First-principles data

Q: What does HSE give for MgZrO3 [R3c] (temperature: 300)?
A: The lattice thermal conductivity in its best direction at 300 K by the Boltzmann equation in HSE06 is 11.13 W/(m K), the mean lattice thermal conductivity with one isotope of each element at 300 K by the Boltzmann equation in HSE06 is 10.44 W/(m K), the share of the heat-carrying phonons' scattering that is by four-phonon collisions at 300 K by the Boltzmann equation in HSE06 is 3.5 %, the free path beyond which half of the heat is carried at 300 K by the Boltzmann equation in HSE06 is 47.2 nm, the lattice thermal conductivity along a at 300 K by the Boltzmann equation in HSE06 is 9.88 W/(m K) and the lattice thermal conductivity along b at 300 K by the Boltzmann equation in HSE06 is 9.88 W/(m K).

Task: estimate the HSEsol result for cubic Na3SbSe4.
Answer: net magnetic moment 0.0 μB per atom

Q: What does HSE give for YCr(BO3)2 [R-3]?
A: The calculated band gap is 5.2 eV.

Q: What does HSE give for Sr2ZnMoO6 [P2_1/c]?
A: The calculated band gap is 3.7 eV.
Measurements on Sr2ZnMoO6 (I4/m) find a band gap of 2.7 eV (powder, diffuse reflectance).

Task: estimate the r²SCAN result for the Cd3BeS4(102) surface [I-42m].
Answer: surface energy 0.5 J/m²

Q: What does strained cells' levels (r2SCAN, without spin-orbit coupling) give for GaAlTe3 [Cc]?
A: The electrons' deformation potential is 2.0 eV.

Q: What does r2SCAN+rVV10 give for Ba2SiTe4 [P2_1/m]?
A: The shear modulus is 12 GPa and the Young's modulus is 31 GPa.

Q: What does r²SCAN give for the Al5Sb3Te3(110) surface [Cm] (remark: may be polar)?
A: The surface energy is 0.6 J/m².

Task: estimate the r2SCAN, for the best-conducting or the mean polarisation result for Sr3PtZn3 [C2/m] (remark: above a zero of ε1 at 6.86 eV that is too damped to count).
Answer: energy of the lowest plasmon for the best-conducting or the mean polarisation 10.65 eV

Task: estimate the HSE06+D3 result for Bi2Se3 [R-3m].
Answer: volume 27 Å³ per atom
Experimentally, it has a volume of 28.38 Å³/atom (diffraction).

Task: estimate the r²SCAN result for TiMoN2 [P6_3/mmc].
Answer: bulk modulus 328 GPa

Task: estimate the HSEsol result for NaCl-type MgSe.
Answer: volume 20 Å³ per atom

Q: What does HSE give for Ba8In8O19 [Cm]?
A: The static dielectric constant is 16.

Q: What does r2SCAN+rVV10 give for Be4Te3Se [I-42m] (temperature: 300)?
A: The lattice thermal conductivity along c at 300 K by the Boltzmann equation in r2SCAN is 39.99 W/(m K).

Task: estimate the r2SCAN+U result for Ca3Cu2O5 [Immm].
Answer: volume 12 Å³ per atom

Q: What does r2SCAN+U give for Mg(IO3)2 [P21]?
A: The bulk modulus is 34 GPa.
In experiments on it, the bulk modulus is 22.2 GPa (powder, high-pressure XRD).

Task: estimate the HSE result for SrBi2Te4 [R-3m].
Answer: calculated band gap 1.0 eV

Q: What does rev-vdW-DF2 give for Ge3Te4 [R-3m]?
A: The calculated band gap is 0.0 eV.

Q: What does r²SCAN give for the CaIrF6(01-12) surface [R-3]?
A: The ionization potential is 7.0 eV.

Q: What does Boltzmann equation in r2SCAN give for zinc blende BeTe (temperature: 300)?
A: The mean lattice thermal conductivity in r2SCAN at 300 K is 77.8 W/(m K), the lattice thermal conductivity in its worst direction at 300 K by the Boltzmann equation in r2SCAN is 77.82 W/(m K), the ratio of the best direction's lattice thermal conductivity to the worst's at 300 K by the Boltzmann equation in r2SCAN is 1.00, the mean width of the phonons, as a share of their frequency, at 300 K by the Boltzmann equation in r2SCAN is 0.23 % and the share of the lattice thermal conductivity that is tunnelling between modes at 300 K by the Boltzmann equation in r2SCAN is 0.23 %.

Q: What does r²SCAN give for Na2Zn3F8 [C2/m]?
A: The formation energy is -2.7 eV per atom.

Q: What does r2SCAN+U+rVV10 give for AlCrCl6 [C2]?
A: The volume is 22 Å³ per atom.

Task: estimate the r²SCAN result for CeAs [Fm-3m] (remark: the magnetic order is undecided).
Answer: largest atomic moment 0.95 μB, magnetisation 0.00 T, size of the spin polarisation at Fermi level 0.00 % and lead of parallel spins over the best other order 0.0 meV per magnetic atom
When it is measured, the ordered moment is 0.68 μB (for Ce, at T = 0).

Q: What does Boltzmann equation in r2SCAN+D4 give for Al2Si2O5(OH)4 [P1]?
A: The mean width of the phonons, as a share of their frequency, in r2SCAN with dispersion forces at 300 K is 47.7 %.